DFT results

crystal & symmetry & case & theory & remark & result & experiment \\
\hline
HfTe2 & P-3m1 & - & rev-vdW-DF2 & - & D(E) averaged from about 0.2 eV below to about 0.2 eV above E$_F$ 0.234 states/eV per atom; mean Fermi velocity ⟨v$_F$⟩ 4.135 10⁵ m/s; G$_H$ 20.39 GPa; E$_{Hill}$ 49.24 GPa; C$_{11}$ 78.61 GPa; C$_{12}$ 15.79 GPa & - \\
ordered Pb$_2$AlTa$_{0.5}$Nb$_{0.5}$O$_6$ & I4/mmm & keeping the Ba$_4$Al$_2$TaNbO$_{12}$ lattice & r2SCAN+rVV10 & - & G$_H$ 98.02 GPa; E$_{Hill}$ 243.1 GPa; C$_{11}$ 304.3 GPa; C$_{12}$ 86.23 GPa; C$_{13}$ 99.96 GPa & - \\
W2MoS3Se3 & - & sheet, +3.6% uniaxial strain in its plane, at right angles to a shortest lattice vector & GGA-PBEsol & doubtful & ionization potential (IP) 5.42 eV & - \\
cuprite-type Ag$_2$O & - & - & LDA & - & V/N 16.6 Å³ per atom & volume = 17.50 Å³/atom (diffraction) \\
BaAl$_2$HfO$_6$ & P4/mmm & at 20 gigapascals & PET-MAD-S 1.6 (machine-learned potential) & - & V/N 9.6 Å³ per atom & - \\
Rb$_2$PdF$_6$ & Fm$\bar{3}$m & -3% (001) biaxial strain & rev-vdW-DF2 & - & strain energy per atom 3.495 meV per atom; average in-plane stress (tensile positive) -1.180 GPa & - \\
Ni$_5$Te$_8$ & P$\bar{3}$m1 & - & PET-OMat-S (machine-learned potential) & - & V/N 21.6 Å³ per atom & - \\
rocksalt ZrC & - & - & GGA-PBE & - & incompressibility 225 GPa & bulk modulus = 223 GPa (cubic, polycrystal, 293 K) \\
GaAl$_2$AsSb$_2$ & P3m1 & - & GGA-PBEsol & - & G$_H$ 32.52 GPa; E$_{Hill}$ 82.17 GPa; C$_{11}$ 106.7 GPa; C$_{12}$ 36.15 GPa; C$_{13}$ 30.40 GPa & - \\
cubic perovskite SrTiO$_3$ & - & at 12 gigapascals & GGA-PBEsol & - & V/N 11.1 Å³ per atom & SrTiO3 (Pm-3m) at ambient pressure: volume = 11.85 Å³/atom (diffraction) \\
AsSb3Se3Te3 & Cm & at 2 GPa & PBE+D3(BJ) & - & theoretical VBM–CBM gap 0.00 eV & - \\
Fe$_2$Ni & C2/m & - & GGA-PBE & - & theoretical VBM–CBM gap 0.00 eV & - \\
Y$_2$CNIBr & - & atomically thin sheet & GGA-PBEsol & doubtful & work function 4.63 eV & - \\
ordered Sn$_{0.5}$Ge$_{0.5}$Te & C2/m & ordered R$\bar{3}$m structure & LDA & doubtful: it includes the strain energy of another functional's geometry & energy relative to the C2 ordering -6.341 meV per atom & - \\
BaHfAl$_4$ & F$\bar{4}$3m & - & GGA-PBE & - & lattice constant a 7.985 angstrom; ρ 5.528 g/cc; mean nearest-neighbour distance 2.975 angstrom; smallest first-neighbour distance of aluminum 2.807 angstrom; largest Al–ligand distance in the first coordination shell 2.840 angstrom & - \\
ordered AlSe$_{0.75}$S$_{0.25}$ & Cm & - & r2SCAN+D3(BJ) & - & ρ 3.252 g/cc; mean nearest-neighbour distance 2.390 angstrom; lattice constant a 16.43 angstrom; b lattice parameter 3.693 angstrom; unit-cell parameter c 6.394 angstrom; conventional unit cell angle β 97.36 deg & - \\
ordered Mg$_{0.5}$Cd$_{0.5}$Sc$_2$Al & R$\bar{3}$m & ε$_{biax}$ = -3% in the (10$\bar{1}$0) plane, all other strains zero & LDA & - & D(E) averaged from about 0.2 eV below to about 0.2 eV above E$_F$ 0.694 states/eV per atom; strain energy per atom 23.79 meV per atom; average in-plane stress (tensile positive) -7.002 GPa & - \\
LuSc2F9 & Cmmm & - & GGA-PBEsol & doubtful & electron band mass 2.38 m_e & - \\
AsMn2SbO6 & R3m & - & GGA-PBE & - & D(E) averaged from about 0.2 eV below to about 0.2 eV above E$_F$ 0.148 states/eV per atom; degree of spin polarisation around E$_F$ 100 %; largest atomic spin magnetic moment 3.722 μB & - \\
GeIn2Te4 & - & sheet & GGA-PBE & - & mean nearest-neighbour distance 2.923 angstrom; height difference Δz between the highest and lowest atoms 10.42 angstrom; lattice constant a 4.272 angstrom; average In-site bond length (6 nearest neighbors) 3.045 angstrom & - \\
Mn$_3$SnN & R$\bar{3}$m & at 16 gigapascals & GGA-PBE & - & D(E) averaged from about 0.4 eV below to about 0.4 eV above E$_F$ 0.831 states/eV per atom; largest atomic spin magnetic moment 1.303 μB & Mn3SnN (T1 tetragonal (c/a > 1)) at ambient pressure: ordered moment = 3.5 μB (for Mn, Mn(III) site, approximate, preliminary data, neutron diffraction) \\
AlN & Fm$\bar{3}$m & shear strain of +2.4% between the [001] and [110] directions & HSE06@PBE & - & theoretical smallest direct gap 6.933 eV & AlN (F-43m): smallest direct gap = 5.93 eV (film, spectroscopic ellipsometry) \\
1T-FeCl2 & P-3m1 & - & rev-vdW-DF2 & - & lattice constant a 3.472 angstrom; unit-cell parameter c 5.819 angstrom; ρ 3.464 g/cc; mean nearest-neighbour distance 2.449 angstrom; smallest first-neighbour distance of chlorine 2.449 angstrom; largest Cl–ligand distance in the first coordination shell 2.449 angstrom & FeCl2 (lawrencite, R-3m): density = 3.16 g/cm³ (specific gravity) \\
AgZn3 & P-6m2 & +2.4% biaxial strain in the (0001) plane & GGA-PBE & doubtful & D(E) averaged from about 0.2 eV below to about 0.2 eV above E$_F$ 0.241 states/eV per atom; mean Fermi velocity ⟨v$_F$⟩ 11.18 10⁵ m/s; strain energy per atom 5.611 meV per atom; average in-plane stress (tensile positive) 3.076 GPa & - \\
Hf$_3$Si$_3$N$_8$ & Pm & - & GGA-PBEsol & doubtful & electron band mass 0.54 m_e & - \\
HfMoO$_5$ & Pmn2$_1$ & at 6 gigapascals & GGA-PBEsol & doubtful & hole eff. mass (directional harmonic avg.) 3.147 m_e & - \\
ordered Cd$_{0.5}$Hg$_{0.5}$S$_{0.5}$Se$_{0.5}$ & P3m1 & - & GGA-PBEsol & - & V/N 26.9 Å³ per atom & - \\
CdCl2 & R-3m & - & r2SCAN+rVV10 & - & C$_{33}$ 24.32 GPa; C$_{44}$ 7.35 GPa; Poisson's ratio (Voigt–Reuss–Hill average) 0.288 & - \\
cubic CaZrO$_3$ & - & - & HSE06@PBE & - & theoretical smallest direct gap 5.637 eV & - \\
CoNi$_3$Si$_8$ & Pmmm & +1% (001) biaxial strain & PET-MAD-S 1.6 (machine-learned potential) & - & lowest q = 0 optical phonon frequency ν$_{opt}$ (minus sign if imaginary) 141.5 cm-1 & - \\
α-AlF3 & R-3c & at 2 GPa & GGA-PBE & - & relative change in volume ΔV/V$_0$ -5.352 % & - \\
CoPt$_2$NiSi$_2$ & R3m & at 6 gigapascals & r²SCAN & - & D(E) averaged from about 0.2 eV below to about 0.2 eV above E$_F$ 0.589 states/eV per atom & - \\